{"compound": "trigonal Pb₃S₂Se", "space_group": "P3̄m1", "method": "AM05", "modulus of rigidity (Hill average) [GPa]": 31.53, "Young's modulus (Voigt–Reuss–Hill average) [GPa]": 79.28, "C11 [GPa]": 94.51, "C12 [GPa]": 27.30, "C13 [GPa]": 41.54}
{"compound": "Sn3SiGe4", "space_group": "P-43m", "method": "PBEsol", "ΔHf [eV/atom]": 0.06}
{"compound": "hexagonal InTe", "space_group": "P6₃/mmc", "method": "GW (G₀W₀@PBE)", "remark": "doubtful: the step to a band edge, which was taken from another method's bands, may not hold here", "computed minimum direct band gap [eV]": 0.845, "observed": "InTe (P63/mmc): band gap = 2.1 eV (film, 1 layer, scanning tunnelling spectroscopy)"}
{"compound": "CuPt-ordered InAlP2", "space_group": "R3m", "method": "PET-MAD-S 1.6 (machine-learned potential)", "modulus of rigidity (Hill average) [GPa]": 36.37, "Young's modulus (Voigt–Reuss–Hill average) [GPa]": 93.23, "C11 [GPa]": 126.1, "C12 [GPa]": 47.66, "C13 [GPa]": 38.32, "C33 [GPa]": 139.4}